Relaxed structures from a DFT study of interstitial Pt in GeO2 (P42/mnm)

They can include metastable forms and reference structures, such as a clean host or a free molecule. Learned potentials proposed many of the starting structures, and made any amorphous part.

A periodic cell (Ge78O156Pt, charge +3, atomic moments summing to 1 μB), relaxed in r2SCAN:
235
Lattice="0 13.235 2.8701 -13.235 0 2.8701 8.8233 4.4117 11.4803" pbc="T T T"
O -5.261 0.874 1.43
O -0.883 0.864 1.436
Ge -2.247 2.263 1.434
O -0.902 5.308 1.446
O 1.375 1.38 2.803
O -7.364 1.447 2.868
O -3.062 1.364 2.862
O -5.72 3.107 2.869
O -1.346 3.077 2.859
Ge -4.397 4.439 2.873
Ge -8.771 4.47 2.87
Ge -0.034 4.463 2.892
O -7.447 5.776 2.868
O -3.076 5.77 2.873
O 1.338 5.777 2.878
O -5.747 7.47 2.868
O -1.376 7.464 2.873
Ge -4.426 8.8 2.868
Ge -0.051 8.77 2.87
O -3.103 10.132 2.871
O 0.867 12.376 4.194
O -9.594 0.93 4.269
Ge -2.207 2.22 4.304
Ge 2.196 2.217 4.313
Ge -6.547 2.28 4.338
Ge -11.044 2.458 4.347
O -7.941 3.575 4.31
O -3.542 3.565 4.306
O 0.848 3.559 4.294
O -12.405 3.671 4.313
O -9.67 5.28 4.312
O -5.253 5.272 4.319
O -0.874 5.279 4.325
Ge -11.029 6.62 4.305
Ge -6.576 6.606 4.315
Ge -2.222 6.612 4.318
Ge 2.209 6.61 4.315
O -7.922 7.932 4.294
O -3.551 7.955 4.311
O 0.852 7.959 4.313
O -9.653 9.571 4.298
O -5.257 9.658 4.322
O -0.881 9.663 4.308
Ge -6.577 10.976 4.306
Ge -2.271 10.96 4.335
O -3.563 12.366 4.311
O -7.47 1.364 5.721
O -1.342 3.065 5.74
O 3.063 3.067 5.737
O 1.344 5.751 5.745
O -10.159 7.459 5.743
Ge -8.758 8.735 5.741
Ge -0.034 8.785 5.749
O -11.92 10.096 5.742
O -7.476 10.154 5.744
O -10.048 11.57 5.739
O -5.781 11.899 5.742
O -1.321 11.879 5.704
Pt -11.036 13.238 5.742
Ge -4.402 13.248 5.74
Ge 0.004 13.268 5.743
O -10.147 3.112 5.774
O -5.732 3.085 5.772
Ge -4.381 4.418 5.754
Ge 0.002 4.406 5.75
Ge -8.78 4.452 5.754
O -7.444 5.763 5.75
O -3.061 5.758 5.757
O -5.738 7.462 5.756
O -1.36 7.463 5.75
O 3.067 7.462 5.752
Ge -4.399 8.783 5.755
O -3.077 10.156 5.773
O 1.311 10.151 5.759
Ge -8.448 13.307 5.764
O 0.875 12.402 7.142
Ge -6.618 2.205 7.183
O -7.952 3.559 7.182
O -3.535 3.552 7.187
O 0.858 3.55 7.182
O 5.271 3.552 7.183
O -9.664 5.283 7.184
O -5.247 5.265 7.191
O -0.859 5.263 7.188
O 3.55 5.266 7.182
Ge -6.58 6.596 7.2
Ge -2.196 6.604 7.196
Ge 2.2 6.608 7.18
O -7.922 7.929 7.193
O -3.537 7.949 7.193
O 0.848 7.952 7.18
O -9.647 9.564 7.184
O -5.252 9.656 7.179
O -0.866 9.677 7.175
O 3.548 9.681 7.151
Ge -10.992 10.777 7.213
Ge -6.57 10.975 7.182
Ge -2.19 11.039 7.179
Ge 2.21 11.039 7.17
O -7.931 12.363 7.199
O -3.546 12.382 7.164
O -5.262 14.108 7.174
O -0.848 14.112 7.157
O -10.196 11.871 8.541
O -5.749 3.063 8.618
O -1.34 3.06 8.619
O 3.057 3.066 8.617
Ge -8.818 4.413 8.618
Ge -4.401 4.398 8.617
Ge -0.002 4.404 8.617
Ge 4.403 4.412 8.614
O -7.457 5.749 8.629
O -3.06 5.748 8.632
O 1.336 5.749 8.623
O 5.756 5.764 8.621
O -5.739 7.47 8.632
O -1.342 7.465 8.629
O 3.055 7.473 8.611
Ge -8.787 8.769 8.633
Ge -4.385 8.813 8.619
Ge 0 8.825 8.611
Ge 4.385 8.838 8.602
O -7.48 10.165 8.602
O -3.056 10.178 8.61
O 1.341 10.185 8.592
O -5.755 11.886 8.601
O -1.337 11.902 8.598
O 3.059 11.902 8.589
Ge -8.821 13.237 8.622
Ge -4.404 13.239 8.607
Ge 0 13.247 8.603
Ge 4.4 13.252 8.603
O -3.058 14.585 8.603
O 1.34 14.59 8.6
Ge 2.189 6.612 10.041
Ge 6.57 6.675 10.039
O 0.865 7.974 10.046
O 5.251 7.994 10.042
O -5.278 9.694 10.023
O -0.849 9.698 10.04
O 3.537 9.702 10.028
Ge -6.627 11.039 10.034
Ge -2.201 11.043 10.04
Ge 2.196 11.046 10.025
O -7.983 12.38 10.033
O -3.55 12.386 10.039
O 0.859 12.388 10.031
O 5.246 12.386 10.03
O -9.702 14.095 10.022
O -5.272 14.099 10.038
O -0.858 14.1 10.038
O 3.534 14.098 10.034
Ge -2.203 15.437 10.043
Ge 2.202 15.449 10.047
O 0.848 3.539 10.062
O -3.533 3.555 10.067
O -0.876 5.248 10.079
O -5.252 5.27 10.059
O 3.544 5.269 10.057
Ge -6.608 6.612 10.058
Ge -2.212 6.611 10.052
O -7.957 7.957 10.069
O -3.548 7.969 10.071
O 3.076 7.495 11.448
O 5.731 14.565 11.448
Ge -4.414 4.412 11.468
Ge -0.005 4.382 11.477
Ge 4.401 4.403 11.481
O 1.319 5.772 11.518
O 5.781 5.751 11.479
O -5.754 7.486 11.489
O -1.31 7.498 11.461
O 7.475 7.497 11.477
Ge -4.448 8.883 11.458
Ge 0.034 8.866 11.472
Ge 4.399 8.868 11.466
O -7.496 10.182 11.46
O -3.068 10.19 11.468
O 1.36 10.188 11.471
O 5.738 10.189 11.465
O -5.778 11.903 11.463
O -1.345 11.9 11.476
O 3.06 11.892 11.464
O 7.444 11.889 11.471
Ge -4.417 13.239 11.472
Ge -0.002 13.244 11.47
Ge 4.379 13.233 11.468
O -7.487 14.588 11.473
O -3.064 14.584 11.482
O 1.341 14.586 11.48
O -3.039 5.779 11.551
O -5.302 5.287 12.892
Ge 2.269 6.692 12.886
Ge -2.243 6.876 12.878
O 0.881 7.989 12.913
O 5.257 7.993 12.899
O -3.587 8.089 12.906
O -5.314 9.723 12.898
O -0.853 9.692 12.908
O 3.551 9.696 12.91
Ge -2.21 11.042 12.906
Ge 2.223 11.039 12.903
Ge 6.576 11.045 12.907
Ge -6.656 11.057 12.892
O -3.571 12.368 12.906
O 0.874 12.371 12.895
O 5.253 12.38 12.902
O -5.283 14.092 12.91
O -0.848 14.092 12.926
O 3.541 14.086 12.915
O 7.941 14.077 12.911
Ge -6.618 15.447 12.908
Ge -2.196 15.432 12.906
Ge 2.206 15.43 12.916
Ge 6.546 15.37 12.882
O 5.261 16.777 12.917
O -0.871 5.269 13.031
O -1.313 7.555 14.349
Ge -4.478 8.916 14.349
O -3.077 10.193 14.347
O -1.338 11.875 14.343
Ge -4.455 13.199 14.337
Ge 0.034 13.189 14.329
O -3.086 14.537 14.316
Ge 8.446 17.576 14.326
O -3.189 6.09 14.352
O 1.346 14.574 14.361
O 7.363 16.202 14.352
O -5.767 16.287 14.369
O -1.375 16.271 14.415
O 3.061 16.287 14.358
Ge -2.192 15.196 15.744
O -3.565 12.372 15.778
O -3.642 16.714 15.817
O 0.884 16.786 15.784

A periodic cell (Ge32O64Pt, charge +4), relaxed in r2SCAN with forces of up to 0.25 eV/Å left:
97
Lattice="0 8.8233 -5.7402 8.8233 0 -5.7402 -8.8233 0 -5.7402" pbc="T T T"
O 0.939 7.921 -15.818
O -1.293 7.456 -14.391
O 1.307 5.769 -14.316
Ge 0.071 8.807 -14.342
Ge 4.412 8.793 -14.317
O -3.496 8.003 -12.958
O 0.832 3.663 -12.93
O -0.9 5.276 -12.92
Ge -2.167 6.625 -12.917
Ge 2.209 6.612 -12.905
O 0.901 7.984 -12.908
O 5.331 7.974 -12.899
O 1.158 1.694 -11.481
O -1.359 3.071 -11.481
O 3.095 3.1 -11.48
Ge -4.418 4.429 -11.48
Ge -0.036 4.481 -11.481
O -3.097 5.813 -11.481
O 1.327 5.788 -11.481
O 5.732 5.766 -11.481
O -5.621 7.255 -11.481
O 3.086 7.436 -11.481
O -1.348 7.506 -11.481
Ge 4.36 8.748 -11.481
Pt -6.789 8.813 -11.478
O -3.567 3.564 -10.062
O 5.309 3.576 -10.055
Ge 2.209 6.612 -10.056
O 0.9 7.984 -10.053
O 5.331 7.974 -10.062
Ge -2.244 2.343 -9.976
Ge 2.156 2.427 -10.012
O 0.831 3.662 -10.032
O -5.273 5.203 -10.019
O -0.9 5.276 -10.041
O 3.54 5.255 -10.041
Ge -6.612 6.439 -9.989
Ge 6.592 6.526 -10.01
Ge -2.167 6.625 -10.044
O -3.496 8.003 -10.003
O -0.876 0.947 -9.929
O -3.128 1.397 -8.58
O 1.38 1.366 -8.649
O 5.696 1.397 -8.641
O -5.701 3.039 -8.618
O 3.122 3.04 -8.604
O -1.345 3.107 -8.59
O 7.478 3.107 -8.631
Ge -4.392 4.404 -8.584
Ge -0.024 4.446 -8.592
Ge 4.431 4.404 -8.638
Ge 8.799 4.446 -8.629
O -3.083 5.767 -8.642
O 1.308 5.769 -8.646
O 5.74 5.767 -8.58
O -5.726 7.44 -8.618
O 3.096 7.44 -8.602
O -1.293 7.456 -8.57
Ge 0.07 8.808 -8.619
Ge 4.412 8.793 -8.645
O 3.58 0.849 -7.162
O -0.845 0.854 -7.197
Ge -2.158 2.225 -7.178
Ge 2.212 2.205 -7.168
Ge 6.579 2.343 -7.244
Ge -6.667 2.428 -7.209
O -3.514 3.576 -7.166
O 0.883 3.561 -7.2
O 5.256 3.564 -7.159
O 3.551 5.202 -7.202
O -5.283 5.255 -7.18
O -0.865 5.252 -7.154
Ge 2.211 6.438 -7.232
Ge -2.231 6.526 -7.211
O 0.939 7.922 -7.143
O -5.391 0.782 -7.038
Ge -4.113 0.008 -5.74
Ge 0.011 0.024 -5.74
Ge 7.627 0.24 -5.74
O 5.957 1.206 -5.74
O -3.024 1.408 -5.741
O 1.353 1.357 -5.741
O -1.3 3.044 -5.741
O 3.088 3.048 -5.741
Ge -4.394 4.426 -5.741
Ge 0.022 4.369 -5.741
O 1.363 5.701 -5.74
O -1.327 7.353 -5.741
O -5.389 0.782 -4.443
O 3.579 0.849 -4.319
O -0.845 0.855 -4.284
Ge -2.158 2.225 -4.303
Ge 2.212 2.205 -4.313
O 0.883 3.562 -4.281
O -0.865 5.252 -4.327
O 1.38 1.366 -2.832
O -0.876 0.947 -1.552

A periodic cell (Ge32O64Pt), relaxed in r2SCAN with forces of up to 0.66 eV/Å left:
97
Lattice="0 8.8233 -5.7402 8.8233 0 -5.7402 -8.8233 0 -5.7402" pbc="T T T"
O 0.858 7.97 -15.795
O 1.344 5.775 -14.362
O -1.358 7.505 -14.352
O -3.744 7.69 -13.037
O 0.874 7.955 -12.951
O 0.878 3.568 -12.92
O -0.851 5.274 -12.928
Ge -2.212 6.597 -12.941
Ge 2.197 6.643 -12.927
O 5.26 7.955 -12.918
Ge -4.428 8.613 -11.555
O -1.351 3.067 -11.479
O 3.037 3.084 -11.493
Ge -0.003 4.417 -11.493
Ge 4.383 4.606 -11.522
O -3.057 5.746 -11.489
O 1.326 5.771 -11.506
O 5.76 5.84 -11.508
O -5.809 7.432 -11.493
O -1.321 7.445 -11.513
O 3.051 7.493 -11.499
Ge 0.034 8.801 -11.534
Ge 4.406 8.821 -11.492
O -0.853 0.873 -10.056
O -3.549 3.563 -10.062
O 0.849 3.561 -10.057
O 5.249 3.84 -10.053
O -5.276 5.273 -10.067
O -0.864 5.265 -10.056
O 3.478 5.343 -10.059
Ge -2.193 6.617 -10.065
Ge 2.164 6.639 -10.068
Ge 6.632 6.633 -10.051
O 0.856 7.951 -10.073
O 5.26 7.956 -10.062
Ge -2.212 2.209 -10.037
Ge 2.146 2.196 -10.038
Ge -6.625 6.622 -10.038
O -3.584 7.917 -10.041
Ge 0.01 0.011 -8.634
Ge 4.418 0.009 -8.606
O -3.074 1.351 -8.636
O 1.325 1.377 -8.606
O -5.742 3.058 -8.613
O -1.346 3.066 -8.611
O 3.083 3.062 -8.643
Ge -4.406 4.439 -8.647
Ge -0.012 4.412 -8.615
Ge -8.782 4.454 -8.61
Ge 4.363 4.477 -8.609
O 5.793 5.736 -8.638
O -3.056 5.791 -8.634
O 1.308 5.766 -8.627
O -5.755 7.46 -8.612
O -1.329 7.488 -8.629
O 2.992 7.498 -8.641
Ge 0.052 8.781 -8.59
Ge 4.402 8.807 -8.637
O 5.824 1.293 -8.512
O 7.531 3.099 -8.535
O -5.308 0.804 -7.206
O -0.724 0.914 -7.217
O 3.55 0.865 -7.175
Ge -6.625 2.197 -7.195
Ge -2.188 2.193 -7.176
Ge 2.214 2.213 -7.185
O 0.912 3.592 -7.204
O 5.261 3.568 -7.193
O -3.522 3.698 -7.229
O -5.311 5.308 -7.219
O -0.86 5.279 -7.181
O 3.527 5.277 -7.178
Ge -2.189 6.644 -7.201
Ge 2.182 6.6 -7.21
O 0.866 7.95 -7.16
Ge 6.588 2.194 -7.132
O -2.773 0.646 -6.215
O -7.489 1.354 -5.758
O -1.173 3.044 -5.762
Ge 0.049 4.438 -5.757
Ge 4.421 4.406 -5.753
Ge 8.816 0.011 -5.744
O 1.368 1.35 -5.744
O 5.753 1.341 -5.715
O 3.072 3.073 -5.749
O 1.347 5.766 -5.743
O -1.334 7.491 -5.749
Pt -3.752 2.06 -5.245
O -0.755 0.787 -4.304
O 3.55 0.857 -4.32
Ge 2.226 2.207 -4.314
O 0.883 3.562 -4.292
O -0.846 5.277 -4.316
O -5.442 0.738 -4.241
Ge -1.814 2.188 -4.213
O 1.349 1.344 -2.883
O -0.83 0.864 -1.44

A periodic cell (Ge32O64Pt), relaxed in r2SCAN with forces of up to 0.64 eV/Å left:
97
Lattice="0 8.8233 -5.7402 8.8233 0 -5.7402 -8.8233 0 -5.7402" pbc="T T T"
O 0.874 7.967 -15.782
O -1.333 7.48 -14.384
Ge -2.176 6.626 -12.97
O 0.89 3.546 -12.932
O -0.846 5.25 -12.915
Ge 2.207 6.605 -12.924
O 5.116 7.914 -12.869
O -3.57 7.963 -12.925
O 0.879 7.963 -12.938
O -3.103 5.738 -11.555
O -1.401 7.536 -11.601
Ge 0.017 0.004 -11.464
O -1.353 3.049 -11.483
Ge 0.049 4.343 -11.5
O 5.753 5.749 -11.471
O 1.338 5.758 -11.466
O 3.126 7.42 -11.515
O -5.739 7.466 -11.476
O 7.487 7.467 -11.462
Ge 0.02 8.821 -11.503
O 1.138 8.123 -10.191
Ge -2.211 2.187 -10.057
O -3.546 3.549 -10.052
O -0.877 4.979 -10.075
O -5.274 5.263 -10.064
Ge -6.625 6.612 -10.051
Ge 2.303 6.626 -10.081
Ge 6.627 6.621 -10.056
Ge -2.514 6.658 -10.15
O -3.639 8.02 -10.058
O -0.847 0.857 -10.044
Ge 2.245 2.187 -10.041
O 0.934 3.498 -10.045
O 5.285 3.546 -10.048
O 3.577 5.25 -10.05
O 5.27 7.958 -10.046
Pt -0.527 6.819 -9.172
Ge 0.015 0.001 -8.615
Ge 4.383 0.014 -8.571
O -3.073 1.336 -8.616
O 1.358 1.345 -8.609
O 5.743 1.363 -8.595
O -1.341 2.982 -8.598
O -5.743 3.059 -8.623
O 3.09 3.057 -8.604
Ge 0.007 4.24 -8.597
Ge -4.431 4.391 -8.613
Ge 4.427 4.399 -8.612
O -7.476 5.748 -8.618
O 1.403 5.739 -8.627
O -3.166 5.779 -8.61
O 5.767 5.755 -8.623
O -5.77 7.468 -8.623
O 3.096 7.466 -8.607
Ge 4.424 8.817 -8.617
O -1.741 8.03 -8.185
O -5.274 0.868 -7.196
O -0.841 0.864 -7.188
O 3.53 0.876 -7.158
Ge -6.588 2.221 -7.162
Ge -2.212 2.175 -7.166
Ge 2.216 2.201 -7.183
Ge 6.627 2.21 -7.17
O -3.536 3.545 -7.184
O 0.891 3.543 -7.16
O 5.279 3.549 -7.176
O -5.299 5.231 -7.172
O -0.899 5.168 -7.151
O 3.549 5.255 -7.185
Ge -2.258 6.614 -7.155
Ge 2.231 6.626 -7.169
O 0.939 8.023 -7.126
Ge -4.45 0.032 -5.769
O 5.765 1.322 -5.752
O 1.334 1.399 -5.762
Ge 4.392 4.38 -5.752
O 1.341 5.762 -5.752
Ge 4.395 0.002 -5.728
O -7.424 1.344 -5.728
O -3.073 1.334 -5.736
O -1.344 3.036 -5.736
O -5.718 3.054 -5.741
O 3.076 3.062 -5.746
Ge -4.396 4.397 -5.749
Ge -0.006 4.399 -5.727
O -5.266 0.866 -4.294
O -0.825 0.887 -4.32
O 3.552 0.858 -4.308
Ge -2.204 2.198 -4.302
Ge 2.217 2.213 -4.328
O 0.869 3.559 -4.304
O -0.862 5.261 -4.303
O 1.392 1.395 -2.873
O -1.342 3.063 -2.875
Ge -0.003 4.414 -2.875
Ge 0.045 0.172 -2.818
O -0.713 1.039 -1.364

A periodic cell (Ge32O64Pt, charge +1, atomic moments summing to 0.9 μB), relaxed in r2SCAN with forces of up to 0.45 eV/Å left:
97
Lattice="0 8.8233 -5.7402 8.8233 0 -5.7402 -8.8233 0 -5.7402" pbc="T T T"
O 0.887 7.967 -15.775
O 1.332 5.776 -14.346
O -1.339 7.47 -14.342
O 3.063 7.484 -14.341
Ge 0.067 8.773 -14.298
O 0.915 3.591 -12.935
O -0.841 5.3 -12.934
Ge -2.214 6.601 -12.909
Ge 2.211 6.606 -12.932
O -3.621 7.877 -12.872
O 0.898 7.946 -12.878
O 5.232 7.912 -12.932
O -1.224 3.087 -11.631
O 1.322 1.364 -11.464
Ge 0.052 4.433 -11.511
O -3.064 5.731 -11.465
O 1.357 5.77 -11.493
O 5.744 5.783 -11.468
O 3.076 7.433 -11.461
O -5.771 7.495 -11.475
O -1.351 7.461 -11.477
Ge -4.411 8.822 -11.46
Ge 0.002 8.799 -11.454
Ge 4.307 8.775 -11.542
O -3.941 3.543 -10.154
O 5.292 3.556 -10.059
O 3.543 5.248 -10.065
O -5.359 5.345 -10.062
Ge 2.192 6.59 -10.055
O -0.797 0.725 -10.038
Ge -2.483 1.222 -10.005
Ge 2.221 2.209 -10.046
O 0.931 3.606 -10.05
O -0.789 5.326 -10.024
Ge -2.211 6.645 -10.048
Ge 6.671 6.585 -10.047
Ge -6.638 6.65 -10.038
O -3.552 7.968 -10.038
O 0.862 7.95 -10.033
O 5.402 8.152 -10.045
Pt -2.059 3.413 -9.736
O 1.341 1.349 -8.608
O 5.754 1.357 -8.597
O -5.781 3.044 -8.593
O 3.085 3.045 -8.615
Ge -8.811 4.416 -8.609
Ge -4.53 4.445 -8.635
Ge 4.419 4.397 -8.641
O -3.078 5.731 -8.64
O 1.366 5.807 -8.599
O 5.735 5.792 -8.639
O 3.063 7.439 -8.636
O -1.359 7.473 -8.598
Ge 0.16 4.438 -8.544
Ge 4.291 8.756 -8.527
O -3.132 1.162 -8.353
O -0.85 2.883 -8.276
O 3.497 0.824 -7.201
Ge -6.642 2.2 -7.17
Ge 2.193 2.2 -7.175
Ge 6.634 2.259 -7.195
O -3.514 3.561 -7.22
O 5.259 3.587 -7.185
O -5.276 5.267 -7.166
O -0.852 5.261 -7.17
O 3.524 5.301 -7.229
Ge -2.21 6.598 -7.182
O 0.884 7.973 -7.202
O -5.344 0.819 -7.133
O -0.873 0.759 -7.14
Ge -2.139 2.198 -7.103
O 1.049 3.686 -7.099
Ge 2.202 6.636 -7.149
O 5.676 1.265 -5.904
O -5.731 3.04 -5.755
O 3.035 3.038 -5.769
Ge -4.392 4.385 -5.756
Ge 4.293 4.487 -5.803
O -1.333 7.467 -5.751
Ge 0.056 8.784 -5.772
O 1.327 1.335 -5.734
O -3.065 1.35 -5.716
O -1.305 3.05 -5.687
Ge 0.024 4.418 -5.727
O 1.309 5.816 -5.734
O -0.875 0.834 -4.295
O -5.274 0.853 -4.299
O 3.575 0.853 -4.296
Ge -2.2 2.195 -4.285
Ge 2.197 2.21 -4.314
O 0.883 3.574 -4.295
O -0.848 5.263 -4.303
Ge -4.409 0 -2.874
Ge -0.016 0.007 -2.87
O 1.339 1.341 -2.877
O -1.327 3.068 -2.889
O -0.861 0.845 -1.425

A periodic cell (Ge32O64Pt, charge +1, atomic moments summing to 0.9 μB), relaxed in r2SCAN with forces of up to 0.22 eV/Å left:
97
Lattice="0 8.8233 -5.7402 8.8233 0 -5.7402 -8.8233 0 -5.7402" pbc="T T T"
O 0.872 7.946 -15.789
O -1.347 7.479 -14.357
Ge 0.031 8.811 -14.359
O 0.794 3.58 -12.91
O -0.883 5.285 -12.926
Ge -2.215 6.614 -12.922
Ge 2.189 6.624 -12.932
O -3.611 7.93 -12.915
O 0.871 7.951 -12.922
O 5.27 7.99 -12.924
O -1.348 3.095 -11.51
O 3.036 3.091 -11.494
Ge -0.03 4.448 -11.473
Ge 4.396 4.438 -11.472
O 1.316 5.749 -11.506
O -3.067 5.759 -11.473
O 5.758 5.781 -11.482
O -5.762 7.438 -11.474
O 3.062 7.424 -11.504
O -1.357 7.5 -11.509
O 7.483 7.489 -11.47
Ge 0.026 8.807 -11.47
O 1.267 1.39 -11.427
O -0.751 0.868 -10.086
Ge -2.058 2.203 -10.086
O 5.259 3.557 -10.051
O -5.279 5.269 -10.052
Ge 2.158 6.576 -10.084
Ge 6.634 6.605 -10.053
Ge -2.189 6.667 -10.07
O 5.253 7.922 -10.123
O -3.552 7.987 -10.059
Ge 2.203 2.231 -10.033
O -3.525 3.575 -10.003
O 0.845 3.579 -10.049
O -0.872 5.304 -10.045
O 3.537 5.274 -10.043
Ge -6.627 6.62 -10.039
O 0.851 7.952 -10.046
O -2.523 1.069 -8.662
Ge 4.333 8.518 -8.704
O 5.749 1.347 -8.61
O 1.352 1.359 -8.613
O -5.874 3.094 -8.566
O -1.315 3.118 -8.61
O 3.054 3.086 -8.606
O 7.459 3.066 -8.611
Ge 0.004 4.444 -8.608
Ge 4.403 4.41 -8.611
Ge 8.793 4.424 -8.617
Ge -4.36 4.62 -8.608
O -7.483 5.747 -8.616
O 1.328 5.752 -8.612
O 5.729 5.784 -8.62
O -3.046 5.862 -8.625
O 2.981 7.392 -8.614
O -5.746 7.464 -8.622
O -1.342 7.498 -8.611
Pt -4.239 1.888 -8.318
O 3.534 0.87 -7.209
Ge 2.196 2.22 -7.178
Ge 6.602 2.195 -7.181
O 0.856 3.57 -7.173
O 5.267 3.554 -7.176
O -3.472 3.74 -7.18
O -5.298 5.295 -7.178
O -0.86 5.295 -7.167
O 3.543 5.26 -7.169
Ge -2.191 6.654 -7.16
O 0.858 7.953 -7.179
O -0.747 0.863 -7.145
Ge -6.792 2.223 -7.115
Ge -2.029 2.186 -7.145
Ge 2.17 6.57 -7.147
O -5.525 0.791 -7.003
Ge 4.371 0.02 -5.787
O -3.049 1.353 -5.756
O 1.282 1.39 -5.772
Ge 0.018 8.797 -5.752
Ge -4.437 0.004 -5.726
O 5.752 1.366 -5.716
O -1.335 3.082 -5.712
O 3.063 3.057 -5.722
Ge 0 4.42 -5.741
Ge 4.411 4.397 -5.743
O 1.335 5.742 -5.718
O 3.328 0.712 -4.452
O -5.279 0.874 -4.298
O -0.867 0.855 -4.311
Ge -2.221 2.2 -4.295
Ge 2.129 2.173 -4.335
O 0.844 3.557 -4.296
O -0.868 5.271 -4.309
Ge -4.423 0.007 -2.884
Ge -0.022 0.002 -2.871
O 1.298 1.346 -2.865
O -0.865 0.86 -1.427

A periodic cell (Ge32O64Pt, charge +2), relaxed in r2SCAN:
97
Lattice="0 8.8233 -5.7402 8.8233 0 -5.7402 -8.8233 0 -5.7402" pbc="T T T"
O 1.116 7.976 -15.346
O -1.357 7.441 -14.37
Ge -0.017 8.821 -14.253
O 0.843 3.536 -12.917
O -0.874 5.249 -12.919
Ge -2.199 6.615 -12.908
Ge 2.202 6.588 -12.895
O -3.519 7.983 -12.925
O 0.876 7.957 -12.862
O 5.31 7.977 -12.907
O 1.296 1.408 -11.481
O -1.355 3.047 -11.481
Ge 0.002 4.407 -11.481
O 1.338 5.736 -11.481
O -3.086 5.752 -11.481
O 7.322 7.329 -11.481
O -5.638 7.378 -11.481
O 3.085 7.417 -11.481
O -1.343 7.453 -11.481
Pt -7.775 8.297 -11.48
Ge -4.378 8.818 -11.481
Ge 0.001 8.81 -11.481
Ge 4.359 8.756 -11.481
O -3.578 3.537 -10.054
O -5.295 5.176 -10.054
O 3.52 5.209 -10.056
Ge -2.2 6.614 -10.054
Ge 2.202 6.588 -10.066
O 0.875 7.956 -10.1
O 5.309 7.976 -10.054
Ge 2.198 2.204 -10.02
Ge -2.23 2.326 -9.966
O 0.842 3.535 -10.046
O 5.262 3.534 -10.05
O -0.874 5.249 -10.043
Ge 6.515 6.507 -10.005
O -3.52 7.983 -10.038
O -0.937 0.938 -9.866
Ge -6.489 6.534 -9.936
O -3.115 5.717 -8.656
O 3.225 7.354 -8.686
Ge -0.018 8.821 -8.709
Ge -4.4 -0.001 -8.616
O -3.115 1.395 -8.595
O 1.29 1.415 -8.565
O 5.708 1.395 -8.627
O -5.75 3.03 -8.621
O 3.074 3.03 -8.6
O -1.353 3.107 -8.553
Ge -8.811 4.417 -8.614
Ge -4.441 4.366 -8.582
Ge 0.013 4.417 -8.608
Ge 4.383 4.366 -8.639
O -7.444 5.705 -8.575
O 1.383 5.702 -8.648
O 5.709 5.718 -8.566
O -1.36 7.442 -8.593
O -5.595 7.351 -8.534
O 1.103 7.966 -7.612
Ge 6.593 2.326 -7.256
Ge 2.332 6.534 -7.285
O -5.324 0.795 -7.178
O 3.565 0.847 -7.157
Ge -6.625 2.204 -7.201
Ge -2.228 2.2 -7.158
Ge 2.196 2.212 -7.158
O -3.561 3.534 -7.172
O 5.245 3.537 -7.167
O -5.306 5.207 -7.166
O 3.529 5.177 -7.168
O -0.878 5.28 -7.18
Ge -2.308 6.508 -7.218
O -0.899 0.842 -7.139
O 0.899 3.641 -7.136
Ge 7.706 0.222 -5.741
O 5.973 1.201 -5.741
O -3.101 1.361 -5.741
O 1.321 1.37 -5.741
O -5.764 3.015 -5.74
O 3.094 3.038 -5.74
O -1.355 3.055 -5.741
Ge -4.456 4.355 -5.741
Ge -0.064 4.419 -5.741
Ge 4.423 4.398 -5.741
O -3.137 5.687 -5.741
O 1.227 6.07 -5.739
O -5.325 0.795 -4.303
O -0.899 0.843 -4.342
O 3.566 0.847 -4.325
Ge -2.228 2.2 -4.323
Ge 2.195 2.211 -4.323
O 0.898 3.64 -4.345
O -0.879 5.279 -4.302
Ge -4.4 -0.001 -2.865
O 1.292 1.411 -2.914
O -1.353 3.107 -2.928
O -0.938 0.938 -1.615
